Computed values

LaScO3 (space group P-6m2) | GGA-PBEsol | C33: 344.7 GPa | C44: 23.46 GPa | Poisson's ratio νH in the Hill approximation: 0.355 | longitudinal acoustic velocity (polycrystalline average): 6.282 km/s | transverse sound velocity vt of the polycrystalline aggregate: 2.974 km/s | Debye temperature from elastic constants: 378.1 K
AlB2-type titanium diboride, pressurized to 7.5 GPa | GGA-PBEsol | C33: 516.0 GPa | C44: 299.8 GPa | Poisson's ratio νH in the Hill approximation: 0.130 | longitudinal acoustic velocity (polycrystalline average): 12.00 km/s | transverse sound velocity vt of the polycrystalline aggregate: 7.830 km/s | Debye temperature from elastic constants: 1269 K; vs lab value: TiB2 (P6/mmm) at ambient pressure: C44 = 262.6 GPa (single crystal, 300 K), Poisson's ratio = 0.11 (ceramic, hot pressed), longitudinal speed of sound = 10850 m/s (ceramic, ultrasonic), transverse speed of sound = 7.32 km/s (ceramic, density 4.48 g/cm3), Debye temperature = 807 K (calorimetric, low-temperature heat capacity); TiB2 (hexagonal, P6/mmm) at ambient pressure: C33 = 462 GPa